Simulation summary

* AgAl5S8 in F-43m, at 12 GPa: GGA-PBE a-axis length 9.816 Å, mass per unit volume 3.506 g/cm³, mean nearest-neighbor separation 2.286 Å, shortest Al–X distance (X in the first shell) 2.265 Å, longest Al–X distance (X = first-shell neighbor) 2.434 Å, volume change -10.58 % [experimental value: Ag0.5Al2.5S4 (alloy, spinel, Fd-3m) at ambient pressure: density = 3.26 g/cm³ (X-ray density)]
* cubic caesium silver bismuth bromide, -1.5% uniaxial strain along [111]: GGA-PBEsol a-axis length 11.18 Å, mass per unit volume 5.057 g/cm³, mean nearest-neighbor separation 2.992 Å, shortest Bi–X distance (X in the first shell) 2.839 Å, longest Bi–X distance (X = first-shell neighbor) 2.839 Å, average transverse strain 0.565 % [experimental value: unstrained Cs2AgBiBr6 (cubic double perovskite, Fm-3m): a = 11.278 Å (300 K, neutron powder diffraction)]
* PbZnSe2 in P-6m2: r2SCAN+rVV10 a-axis length 4.022 Å, cell parameter along the c axis 17.53 Å, mass per unit volume 5.822 g/cm³, mean nearest-neighbor separation 2.578 Å
* InGaSe2 in I222, +1% uniaxial strain along [010]: GGA-PBEsol a-axis length 6.467 Å, b-axis lattice constant 7.815 Å, cell parameter along the c axis 7.778 Å, mass per unit volume 5.788 g/cm³, mean nearest-neighbor separation 2.661 Å, shortest Ga–X distance (X in the first shell) 2.444 Å